DFT results

Within r2SCAN meta-GGA, the (1 3 0) facet of lanthanum titanium ruthenium nitride (La6TiRu2N9) [Immm] is found to have a surface formation energy of 1.19 J m-2.

The (0001) facet of MgRhGa intermetallic [P-3m1] was studied in r2SCAN meta-GGA, where its surface formation energy equals 0.89 J m-2.

Within HSE06 hybrid DFT, aluminum antimonide (AlSb) is found to have a theoretical E_g^dir of 2.31 eV. When it is measured, the smallest direct gap is 2.4 eV (zincblende).

Mg4GeTe5 [R-3m] was studied in r2SCAN+rVV10, where its bulk modulus B_0 equals 52 GPa.

Within r2SCAN meta-GGA, Be2Ge5N8 [C2/m] is found to have a modulus of rigidity of 115 GPa and a Young's modulus E of 282 GPa.

LuMn4CuBe9As10 [Cm] (temperature: 300) was studied in r2SCAN meta-GGA, where its proportion of heat-carrying phonon scattering due to four-phonon interactions in an r2SCAN BTE calculation at 300 K equals 11.1 % and its phonon mean free path at 50% cumulative lattice thermal conductivity at 300 K (BTE, r2SCAN) equals 29.9 nm.

Cu2MgGeO4 [P2/m] was studied in DFT (PBEsol), where its density equals 5.49 g cm⁻³ and its energy relative to the most stable decomposition products equals 24 meV/atom.

Within r2SCAN meta-GGA, the (11-1) surface of HfTiO4 [P2/c] is found to have an ionisation energy of 7.52 eV.

Within r2SCAN+rVV10, Cu3Sn2Si3P6 [I-43m] is found to have an atomic volume of 17.8 Å3/atom.

ScAl5N5 [P3m1] was studied in r2SCAN meta-GGA, where its second-highest principal plasma energy divided by the highest equals 1, its total solar absorptance of a smooth, flat surface equals 65 %, its visible light transmission (VLT) at 200 nm film thickness equals 1 %, its plasmonic figure of merit −ε′/ε″ at 555 nm equals 0.00, its reflectivity R(λ = 555 nm) equals 24 % and its polarization contrast in reflectance at 555 nm equals 10 points.

Within r2SCAN meta-GGA, the (2 1 0) facet of silver sulfide (AgS) [F-43m] is found to have a WF of 5.84 eV.

NH4GaSiO4 [Pna2_1] was studied in r2SCAN meta-GGA, where its net spin moment equals 0.00 μB/atom.

calcium aluminum antimonide (CaAl2Sb2) [R-3m] was studied in r2SCAN+rVV10, where its net spin moment equals 0.00 μB/atom.

Ca2Ta2O7 [Imma] was studied in HSE06 hybrid DFT, where its net spin moment equals 0.00 μB/atom.

Within HSE06 hybrid DFT, thulium oxide (Tm2O3) [R-3c] (remark: 4f levels left out) is found to have a theoretical band gap of 6.12 eV. Experiment gives Tm2O3 (Ia-3) a band gap of 5.4 eV (optical edge).

tungsten molybdenum telluride (W5MoTe12) [P-62m] was studied in HSE06 hybrid DFT, where its theoretical band gap equals 1.39 eV.